Simulation summary

1. Cu1 Pd2 Sn1 (P-6m2, hexagonal): optB88-vdW density of states within about 0.2 eV of the Fermi energy 0.393 states/eV per atom, ⟨v_F⟩ 6.458 10⁵ m/s
2. Ge1 O6 Si2 (C222, orthorhombic), (100) plane strained biaxially by +3%: PBE0@PBE computed E_g^dir 6.795 eV
3. ordered InSe0.5S0.5 (P-3m1, trigonal): HSE06@PBE computed band-gap energy 1.22 eV
4. Sc1 Se2 Tl1 (R-3m, rhombohedral), -1.2% [0001] uniaxial strain: DFT-PBE (remark: without LO-TO splitting) highest phonon wavenumber at q = 0 (without LO–TO splitting) 255 1/cm
5. BaAl2TiO6 (P21/m): rigid-ion Morse (force field) bulk modulus 80 GPa
6. B1 N1 O2, ultrathin sheet, in-plane uniaxial ε = +1%, ⊥ shortest lattice translation, other dimensions kept constant: rev-vdW-DF2 lowest Γ-point phonon frequency excluding acoustic modes (imaginary reported as negative) 190.8 1/cm
7. Ti2SnGeO8 (Cmm2), on the lattice of Si2SnGeO8: DFT-PBEsol hole effective mass (harmonic mean over directions) 1.441 m_0
8. Si-III: DFT-PBE (remark: doubtful) polycrystalline shear modulus in the Voigt-Reuss-Hill approximation 64.66 GPa, Young's modulus E in the Hill approximation 154.4 GPa, polycrystalline Poisson's ratio ν (Hill average) 0.194, Vickers hardness (empirical model) 9.763 GPa, longitudinal wave velocity of the polycrystalline aggregate 8.230 km s⁻¹, transverse sound velocity v_t of the polycrystalline aggregate 5.070 km s⁻¹ [measured: Si (Fd-3m): shear modulus 68.1 GPa (treated as isotropic solid), Young's modulus 179 GPa, Poisson's ratio 0.23 (substrate), longitudinal speed of sound 8.95 km/s (298 K, isotropic average from elastic moduli); Si (cubic, Fd-3m): Knoop hardness 11.28 GPa (298 K), transverse speed of sound 5.3 km/s]
9. B1 RbBr, (001) plane strained biaxially by +2%: PBE+D3(BJ) hole effective mass (harmonic mean over directions) 1.481 m_0, energy relative to the unstrained structure 3.743 meV atom⁻¹, mean in-plane stress σ_∥ (positive = tensile) 0.685 GPa
10. Bi2 Ni2 Sr1 Ti1 (R3m, rhombohedral), (0001) plane strained biaxially by +1.6%: DFT-PBEsol cell volume per atom 22.3 Å³ per atom
11. O4 Si1 Ti1 (F-43m, cubic): DFT (LDA) (remark: doubtful) hole effective mass (harmonic mean over directions) 1.541 m_0
12. SrCaTi2O6 (I-42m), +0.8% biaxial strain in the (001) plane: DFT-PBEsol lattice strain perpendicular to the (001) planes -0.519 %
13. Ge1 O8 Ti3 (Cm, monoclinic): DFT (LDA) computed band-gap energy 2.38 eV
14. Cu1 Ga1 La2 (P4/mmm, tetragonal): DFT-PBE E_f -0.35 eV atom⁻¹
15. Mo3 Re1 S8 (Pmm2, orthorhombic): rev-vdW-DF2 density of states within about 0.4 eV of the Fermi energy 0.238 states/eV per atom
16. Ba1 O6 Pb1 Sn1 Ti1 (P42/mmc, tetragonal): RPBE (remark: doubtful) conduction-band effective mass 0.54 m_0
17. Cr1 Na1 O2 (C2/m, monoclinic), (001) plane strained biaxially by -1.5%: DFT-PBEsol hole effective mass (harmonic mean over directions) 2.261 m_0, largest local magnetic moment (spin contribution) 2.651 Bohr magnetons, energy relative to the unstrained structure 4.538 meV atom⁻¹, mean in-plane stress σ_∥ (positive = tensile) -4.646 GPa
18. layered LiNiO2 (R-3m): DFT-PBEsol density of states within about 0.2 eV of the Fermi energy 0.590 states/eV per atom, ⟨v_F⟩ 1.655 10⁵ m/s, spin polarisation in the vicinity of the Fermi level 99.89 %, largest local magnetic moment (spin contribution) 0.736 Bohr magnetons
19. In1 K1 O6 Ta1 Y1 (P4mm, tetragonal): DFT (LDA) (remark: doubtful: it includes the strain energy of another functional's geometry) E_f -2.92 eV atom⁻¹
20. GaAlO3 (R-3), at 12 GPa: PBE0@PBE computed band-gap energy 6.82 eV [measured: GaAlO3 (alloy, R-3c): band gap 6.45 eV (film, XPS energy-loss onset)]
21. Ni1 Se1 (F-43m, cubic): MACE-MPA-0 (machine-learned potential) E_f -0.22 eV atom⁻¹ [measured: Ni1 Se1 (phase not stated): formation enthalpy -74.893 kJ/mol]
22. Cr1 Si2 (I4/mmm, tetragonal): DFT-r2SCAN polycrystalline shear modulus in the Voigt-Reuss-Hill approximation 191.1 GPa, Young's modulus E in the Hill approximation 443.4 GPa, relative total energy (P6422 phase taken as zero) -20.06 meV atom⁻¹, polycrystalline Poisson's ratio ν (Hill average) 0.160, longitudinal wave velocity of the polycrystalline aggregate 9.570 km s⁻¹, transverse sound velocity v_t of the polycrystalline aggregate 6.089 km s⁻¹ [measured: Cr1 Si2 (P6222): shear modulus 153.3 GPa (single crystal), Young's modulus 354.6 GPa, Poisson's ratio 0.16 (single crystal)]
23. WZ GaAs: DFT-PBE cell volume per atom 24.0 Å³ per atom [measured: GaAs (F-43m): volume 22.59 Å³/atom (diffraction)]
24. RuNiGeSi (Pm): DFT-PBEsol (remark: doubtful) density of states within about 0.2 eV of the Fermi energy 0.250 states/eV per atom
25. Bi2 Ge1 Se1 Te3, ultrathin sheet: DFT-HSE06 computed E_g^dir 0.833 eV
26. La1 Lu1 O3 (P3m1, trigonal), (0001) plane strained biaxially by -2%: DFT-PBEsol a-axis length 3.673 Å, cell length c 6.009 Å, ρ 8.560 g/cc, ⟨d_NN⟩ 2.265 Å, minimum first-shell distance around La 2.298 Å, longest La–neighbour distance in the first coordination sphere 2.647 Å
27. ScInN2 (R-3m), -1% biaxial strain in the (0001) plane: DFT-PBE lattice strain perpendicular to the (0001) planes 0.527 %
28. cubic perovskite PbTiO3, optimized from Pm-3m input geometry: SevenNet-l3i5 (machine-learned potential) cell volume per atom 12.5 Å³ per atom [measured: PbTiO3 (P4mm): volume 12.63 Å³/atom (diffraction)]
29. WMoS2Te2 (P3m1), +1.6% uniaxial strain along [1-100]: HSE06@PBE computed E_g^dir 1.795 eV
30. As1 B1 Ga1 Sb1 (R3m, rhombohedral): PBE+D3(BJ) computed band-gap energy 0.71 eV
31. WMoN2 (Pmm2), +2% biaxial strain in the (001) plane: PET-OMAD-S (machine-learned potential) (remark: without LO-TO splitting) highest phonon wavenumber at q = 0 (without LO–TO splitting) 549 1/cm
32. K1 La1 O6 Sn2 (I-42m, tetragonal): revPBE (remark: doubtful: it includes the strain energy of another functional's geometry) E_f -1.91 eV atom⁻¹